Simulation summary

r²SCAN run on CoNi3Si4 in P21/m finished: volume per atom = 11.8 Å3/atom
r²SCAN run on HfWO4 in Cmmm finished: volume per atom = 12.0 Å3/atom
r²SCAN run on LaMg2Ni in Cmcm finished: volume per atom = 22.3 Å3/atom; vs experiment: volume 22.75 Å³/atom (diffraction)
r²SCAN run on wurtzite ZnSe in P63mc finished: volume per atom = 22.8 Å3/atom; vs experiment: volume 22.39 Å³/atom (diffraction)
r2SCAN+D4 run on Ag3SbTe3 in Pnma finished: volume per atom = 29.5 Å3/atom
r²SCAN run on SrAg2Se2 in P-3m1 finished: volume per atom = 24.8 Å3/atom
r²SCAN run on NaBeAsO4 in R3 finished: volume per atom = 12.1 Å3/atom
r2SCAN+U run on BaMn2F6 in P-31m finished: volume per atom = 16.7 Å3/atom
r²SCAN run on Sc3ZnGa2 in P-3m1 finished: volume per atom = 18.5 Å3/atom
r2SCAN+rVV10 run on Pb2PtO4 in Pbam finished: volume per atom = 15.7 Å3/atom; vs experiment: volume 16.30 Å³/atom (diffraction)
r²SCAN run on Ga2O3 in Cc finished: volume per atom = 13.8 Å3/atom; vs experiment: Ga2O3 (C2/m): volume 10.44 Å³/atom (273 K, diffraction)
r2SCAN+U run on Cu5V2O10 in P-1 finished: volume per atom = 12.1 Å3/atom; vs experiment: Cu5V2O10 (P21/c): volume 11.50 Å³/atom (diffraction)